Calculated properties

We ran GW (G0W0 from PBE) on GaAlSb₂ (P3m1) and found that its calculated E_g (direct) is 0.850 eV.
Measurements on CrBr3 (R-3) find a volume of 25.74 Å³/atom (diffraction). We ran DFT (LDA) on rhombohedral CrBr₃ and found that its mean atomic volume is 24.7 Å³/atom.
As measured, AlAs (F-43m) has a shear modulus of 42.4 GPa and a Young's modulus of 116 GPa. We ran GFN1-xTB (tight binding) on wurtzite AlAs (P63mc) and found that its isotropic shear modulus μ (Hill approximation) is 27.43 GPa, its polycrystalline Young's modulus (Hill) is 72.43 GPa, its C11 is 106.1 GPa, its C12 is 54.31 GPa, its C13 is 37.63 GPa and its C33 is 134.2 GPa.
When In₂GaSb₃N₆ (Cm) is calculated with PET-MAD-S 1.6 (machine-learned potential), the heat of formation is 0.22 eV/atom.
When Ga₂PAs (Pmn2₁) is calculated with GFN1-xTB (tight binding), the bulk elastic modulus is 63 GPa.
We ran SevenNet-0 (machine-learned potential) on Li₈VO₆ (R3̄) (biaxially strained by +2% in the (0001) plane) and found that its mean atomic volume is 8.7 Å³/atom.
We ran SevenNet-l3i5 (machine-learned potential) on Pt2Ru2GeSi (R3m) and found that its mean atomic volume is 16.0 Å³/atom.
In the lab, AgTaO3 (R3c) shows a volume of 12.10 Å³/atom (diffraction). When AgTaO3 (C2/c) is calculated with DFT-PBE, the mean atomic volume is 17.3 Å³/atom.
We ran DFT-PBE on MnFeCo₆ (P4/mmm) (remark: doubtful) and found that its spin polarization P close to the Fermi level is -25.13 % and its maximum site-projected spin moment is 2.550 μB.
As measured, unstrained NbN (P63/mmc) has a volume of 10.55 Å³/atom (diffraction). We ran MACE-MPA-0 (machine-learned potential) on δ′-NbN (P63/mmc) (+3% uniaxial strain along [0001]) and found that its mean atomic volume is 11.0 Å³/atom.
We ran DFT-PBEsol on Ba₂Si₃Ge (Imm2) (under uniaxial strain of +3% in the [010] direction) and found that its d_max from Si to its first coordination shell is 2.531 Å and its average lateral strain is -0.832 %.
When ZnTiO₃ (Pna2₁) (biaxially strained by -1.5% in the (001) plane) is calculated with DFT-PBE (remark: doubtful), the unit-cell parameter a is 5.266 Å, the shortest Zn–X distance (X in the first shell) is 2.005 Å and the d_max from Zn to its first coordination shell is 2.158 Å.
We ran DFT (r2SCAN) on layered hexagonal AlN (biaxially strained by +1.5% in the (101̄0) plane) and found that its strain energy E_s is 4.519 meV atom⁻¹ and its mean in-plane stress (negative in compression) is 4.893 GPa.
We ran DFT-PBE on MgHg₂S₂Se (P3m1) (external pressure of 2 GPa) and found that its unit-cell parameter a is 4.183 Å, its unit cell dimension c is 10.23 Å, its ρ_calc is 6.086 g/cm³, its ⟨d_NN⟩ is 2.536 Å and its avg. NN distance at the Hg site (4 neighbors) is 2.592 Å.
When Co₃Pt₃PdZn (P4mm) is calculated with DFT-PBEsol, the unit-cell parameter a is 2.691 Å, the unit cell dimension c is 14.50 Å, the ρ_calc is 14.77 g/cm³ and the ⟨d_NN⟩ is 2.614 Å.
Measurements on PbTe (Fm-3m) find a Poisson's ratio of 0.28 (300 K, from measured sound speeds, ultrasonic pulse-echo), a longitudinal speed of sound of 2900 m/s (NaCl type), a transverse speed of sound of 1600 m/s (NaCl type) and a Debye temperature of 125 K (cubic, single crystal). When rock-salt PbTe (Fm3̄m) is calculated with DFT-PBE, the Poisson's ratio from the Hill-averaged bulk and shear moduli is 0.242, the v_L (polycrystal) is 2.996 km/s, the v_t (polycrystal) is 1.748 km/s and the θ_D from the mean sound velocity is 175.8 K.
When lead-tin yellow type I (Pb₂SnO₄) (P4₂/mbc) (external pressure of 2 GPa) is calculated with HSE06@PBE, the calculated E_g (direct) is 3.225 eV.
When beta-NaS (under uniaxial strain of -0.5% in the [0001] direction) is calculated with DFT-PBE, the lowest optical-branch frequency at the BZ center (negative for an imaginary mode) is 67.53 cm⁻¹.
We ran PBE+D2 on a 2D slab of RuCrCl₆ and found that its total magnetic moment per atom is 0.50 μ_B/atom.
We ran DFT-PBEsol on PtNiSi₂ (P2₁) (biaxially strained by +2% in the (001) plane) (remark: doubtful) and found that its strain energy E_s is 6.602 meV atom⁻¹.
When SrCaSn2O6 (P4/mmm) is calculated with DFT-PBEsol, the CBM effective mass is 0.21 m₀.
We ran DFT (r2SCAN) on wurtzite GaAs (P63mc) and found that its lowest optical-branch frequency at the BZ center (negative for an imaginary mode) is 60.34 cm⁻¹.
When a 2D slab of SnSiTe is calculated with DFT (r2SCAN), the ⟨d_NN⟩ is 2.895 Å, the distance between the outermost atomic planes is 7.858 Å, the unit-cell parameter a is 3.734 Å and the avg. NN distance at the Sn site (8 neighbors) is 3.055 Å.
When CrTaNb₄N₆ (P3m1) is calculated with MACE-MPA-0 (machine-learned potential), the bulk elastic modulus is 321 GPa.